{"formula": "HgBiOSe", "sg": "C2", "case": "on the lattice of HgBiOS", "xc": "LDA", "theoretical band gap [eV]": 0.80}
{"formula": "Ga2Se2Te", "sg": "R3m", "xc": "LDA", "theoretical band gap [eV]": 0.00}
{"formula": "RbSc2Cl7", "sg": "Cmmm", "case": "-1.5% biaxial strain in the (001) plane", "xc": "HSE06", "theoretical band gap [eV]": 3.87}
{"formula": "TaNbMoSi6", "sg": "P2", "xc": "HSE06", "theoretical band gap [eV]": 0.00}
{"formula": "Zr3Hf2AlC2", "sg": "P3m1", "case": "on the lattice of Zr3Ta2AlC2", "xc": "HSE03+SOC", "theoretical band gap [eV]": 0.00}
{"formula": "TiMo2Sb", "sg": "P42/mmc", "xc": "optB88-vdW", "theoretical band gap [eV]": 0.00}
{"formula": "AgPt7Ge2", "sg": "Cm", "xc": "r²SCAN", "theoretical band gap [eV]": 0.00}
{"formula": "SnSi7", "sg": "I-42m", "xc": "r²SCAN", "theoretical band gap [eV]": 0.65}
{"formula": "V2NP", "sg": "P63/mmc", "xc": "HISS+SOC", "theoretical band gap [eV]": 0.00}
{"formula": "Ti5V", "sg": "P-62m", "xc": "optB88-vdW", "theoretical band gap [eV]": 0.00}
{"formula": "WMoPt2", "sg": "Pmmm", "xc": "HSE06", "theoretical band gap [eV]": 0.00}
{"formula": "Hf2N2Se", "sg": "P63/mmc", "xc": "rev-vdW-DF2", "theoretical band gap [eV]": 0.60}
{"formula": "HgGeS", "sg": "P3m1", "case": "+1.2% biaxial strain in the (0001) plane", "xc": "optB86b-vdW", "theoretical band gap [eV]": 0.31}
{"formula": "Hf3TiSe5Te3", "sg": "P3m1", "case": "at 2 GPa", "xc": "LAK", "theoretical band gap [eV]": 0.00}
{"formula": "CsSnF2Br", "sg": "Cm", "case": "+1.5% uniaxial strain along [010], other dimensions held", "xc": "HSE06", "theoretical band gap [eV]": 3.85}
{"formula": "Sn3S2Se4", "sg": "Cm", "case": "+1% biaxial strain in the (001) plane", "xc": "r²SCAN+D3(BJ)", "theoretical band gap [eV]": 1.05}
{"formula": "SnSb2Te4", "sg": "R-3m", "xc": "r²SCAN+rVV10", "theoretical band gap [eV]": 0.39}
{"formula": "Ti2Pt2InBi", "sg": "I-42d", "xc": "HSE06", "theoretical band gap [eV]": 1.19}
{"formula": "YAu2Al", "sg": "Fm-3m", "case": "on the lattice of ZrAu2Al", "xc": "HSE06", "theoretical band gap [eV]": 0.00}
{"formula": "Ni4Au", "sg": "R-3m", "case": "at 6 GPa", "xc": "PBEsol", "theoretical band gap [eV]": 0.00}
{"formula": "InGa2PSb2", "sg": "Cm", "xc": "r²SCAN-L", "theoretical band gap [eV]": 0.00}
{"formula": "Ca2TaN3", "sg": "C2/c", "xc": "LDA", "theoretical band gap [eV]": 1.08}
{"formula": "rutile-type OsO2", "case": "+3.6% shear strain between [110] and [001]", "xc": "HSE06", "theoretical band gap [eV]": 0.00}
{"formula": "PbSn4SeTe4", "sg": "I4mm", "case": "+3% biaxial strain in the (100) plane", "xc": "LDA", "theoretical band gap [eV]": 0.00}
{"formula": "Pt3Ni2In", "sg": "P4/mmm", "xc": "HSE06", "theoretical band gap [eV]": 0.00}
{"formula": "Cs2SnCl2I2", "sg": "I4/mmm", "xc": "HSE06", "theoretical band gap [eV]": 2.17, "measured": "optical gap 2.62 eV"}
{"formula": "GaCl3", "sg": "P-1", "case": "at 3 GPa", "xc": "LDA", "theoretical band gap [eV]": 3.37}
{"formula": "NaAgF6", "sg": "R-3", "case": "+2% uniaxial strain along [1-100], other dimensions held", "xc": "HSE06", "theoretical band gap [eV]": 3.62}
{"formula": "SrMg4Sc", "sg": "F-43m", "case": "+2.4% uniaxial strain along [110], other dimensions held", "xc": "WC", "theoretical band gap [eV]": 0.00}
{"formula": "1T-SnSe2", "sg": "P-3m1", "case": "+1.5% shear strain between [11-20] and [1-100]", "xc": "DD-r²SCANH", "theoretical band gap [eV]": 1.52, "measured": "unstrained SnSe2 (P-3m1): band gap 1.02 eV"}
{"formula": "Zn2HgSnS4", "sg": "Pmm2", "xc": "HSE12", "theoretical band gap [eV]": 0.00}
{"formula": "Zn2Si2PAs3", "sg": "C2", "xc": "LDA", "theoretical band gap [eV]": 0.98}